{"compound": "Al4CN2O", "space_group": "I-42m", "method": "r²SCAN", "calculated band gap Eg [eV]": 2.46}
{"compound": "O4 W1 Zr1", "space_group": "Imm2, #44", "method": "GGA-PBEsol", "ΘD (elastic) [K]": 203.2}
{"compound": "Al2 Mn1 S2 Se2", "space_group": "P1, #1", "method": "SevenNet-l3i5 (machine-learned potential)", "remark": "without LO-TO splitting", "ω_max(Γ) [cm^-1]": 409}
{"compound": "S1 Se1 Tl1 Y1", "space_group": "P-6m2, #187", "system": "-3.6% uniaxial strain along [0001]", "method": "PET-MAD-S 1.6 (machine-learned potential)", "minimum optical phonon frequency ω_min at the Γ point (imaginary modes negative) [cm^-1]": 35.87}
{"compound": "Hf4 Ni1 Zn1", "space_group": "Cmmm, #65", "method": "r²SCAN", "remark": "without LO-TO splitting", "ω_max(Γ) [cm^-1]": 184}
{"compound": "alpha-AgGaO2", "space_group": "R-3m", "method": "r²SCAN", "remark": "doubtful", "relative permittivity εr (electronic contribution, averaged over directions)": 5.572, "long-wavelength refractive index n∞ averaged over polarisation directions": 2.361}
{"compound": "Ba1 Ca2 P2", "space_group": "P-3m1, #164", "method": "ωB97X", "calculated band gap Eg [eV]": 6.52}
{"compound": "Cu1 Hf1 Pd1 Pt1", "space_group": "I-4m2, #119", "system": "+2.4% biaxial strain in the (001) plane, other dimensions held", "method": "r²SCAN", "average distance from each atom to its closest neighbor [Å]": 2.811, "shortest bond length from Pt to its first coordination sphere [Å]": 2.811, "maximum first-shell bond length around platinum [Å]": 2.886}
{"compound": "Mo3S2SeTe3", "space_group": "Cm", "system": "at 4 GPa", "method": "GGA-PBEsol", "calculated minimum direct band gap [eV]": 0.841}
{"compound": "Al1 Cd4 In1 Si2 Sr2", "space_group": "C2, #5", "method": "GGA-PBEsol", "bulk modulus [GPa]": 55}
{"compound": "Ga2 Ge2 In2 Se3 Te3", "space_group": "Amm2, #38", "method": "BEEF-vdW", "remark": "doubtful: the cell and its end members may not have kept one structure", "mixing energy relative to InGeGaTe3 and InGeGaSe3 in the I4mm structure [meV atom⁻¹]": 12.31}
{"compound": "B2 CoGa", "system": "at 6 GPa", "method": "PET-OMAD-S (machine-learned potential)", "longitudinal wave speed cL in a polycrystal [km/s]": 5.627, "aggregate shear-wave velocity VS [km/s]": 2.708, "ΘD (elastic) [K]": 406.3}
{"compound": "SnC2N4", "space_group": "Pn-3m", "method": "LDA", "volume per atom [Å3/atom]": 27.4}
{"compound": "HfTiSi", "space_group": "I4/mmm", "method": "LDA", "remark": "doubtful: it includes the strain energy of another functional's geometry", "formation energy per atom [eV per atom]": -0.77}
{"compound": "Au2 In1 Sn3", "space_group": "P-4m2, #115", "method": "HSE", "density of electronic states g(E) within roughly 0.2 eV on either side of the Fermi level [states/eV per atom]": 0.327}
{"compound": "Al1 Cu1 Mg2 Se4", "space_group": "I-42m, #121", "system": "+3% biaxial strain in the (100) plane, other dimensions held", "method": "DD-r2SCANH", "calculated band gap Eg [eV]": 3.02}
{"compound": "Bi1 Rb1 Te2", "space_group": "R-3m, #166", "method": "GGA-PBEsol", "volume per atom [Å3/atom]": 37.6}
{"compound": "Au1 Cu1 Rb2 Se2", "space_group": "C2/m, #12", "system": "+2% uniaxial strain along [001]", "method": "HSE", "calculated band gap Eg [eV]": 2.41}
{"compound": "aluminium nitride", "space_group": "P42/mnm, #136", "system": "-2% biaxial strain in the (110) plane", "method": "r²SCAN", "volume per atom [Å3/atom]": 10.5, "experiment": "unstrained AlN (P63mc): volume 10.43 Å³/atom (diffraction)"}
{"compound": "Hf2TiN2", "space_group": "R3m", "method": "GGA-PBEsol", "volume per atom [Å3/atom]": 12.8}
{"compound": "Mo5 Nb1 W2", "space_group": "I4/mmm, #139", "method": "rev-vdW-DF2", "density of electronic states g(E) within roughly 0.2 eV on either side of the Fermi level [states/eV per atom]": 0.532}
{"compound": "Ga1 Si2 Y2", "space_group": "Immm, #71", "method": "HSE12s", "calculated band gap Eg [eV]": 0.00}
{"compound": "Al2 Ga1 In2 P5", "space_group": "R3m, #160", "method": "r²SCAN", "remark": "without LO-TO splitting", "ω_max(Γ) [cm^-1]": 454}
{"compound": "Ag1 K2 Li1 Se1 Te1", "space_group": "I212121, #24", "method": "PET-MAD-S 1.6 (machine-learned potential)", "bulk modulus [GPa]": 25}
{"compound": "Al9 Sr1 Y2", "space_group": "R-3m, #166", "method": "r²SCAN", "calculated band gap Eg [eV]": 0.00}
{"compound": "C1 N4 Sn2", "space_group": "Aea2, #41", "system": "+2.4% uniaxial strain along [001]", "method": "GGA-PBEsol", "minimum optical phonon frequency ω_min at the Γ point (imaginary modes negative) [cm^-1]": 33.67, "relative permittivity εr (electronic contribution, averaged over directions)": 4.500, "long-wavelength refractive index n∞ averaged over polarisation directions": 2.121}
{"compound": "Ge1 Ta5", "space_group": "Cmmm, #65", "system": "on the lattice of Ta5Sn", "method": "r2SCAN+SOC", "density of electronic states g(E) within roughly 0.2 eV on either side of the Fermi level [states/eV per atom]": 0.665}
{"compound": "Cs5 F4 I1", "space_group": "C2/m, #12", "method": "r2SCAN+D4", "volume per atom [Å3/atom]": 33.5}
{"compound": "Al1 Lu1 Si2", "space_group": "P-3m1, #164", "method": "r²SCAN", "phonon-limited basal-plane resistivity at room temperature [micro-ohm cm]": 17.53, "c-axis electron-phonon resistivity at room temperature [micro-ohm cm]": 81.47, "electron-phonon coupling parameter": 0.391, "electron mean free path (EMFP) at room temperature [nm]": 9.562}
{"compound": "S1 Se5 Zr3", "space_group": "P3m1, #156", "method": "TASK", "calculated minimum direct band gap [eV]": 1.649}
{"compound": "Mg3 Pb4 S7", "space_group": "R-3m, #166", "system": "+0.75% uniaxial strain along [0001]", "method": "r²SCAN", "remark": "without LO-TO splitting", "ω_max(Γ) [cm^-1]": 333}
{"compound": "Ca1 O6 Ta1 V1", "space_group": "Cm, #8", "method": "r²SCAN", "remark": "doubtful", "harmonic mean of the directional hole effective masses [m0]": 2.165}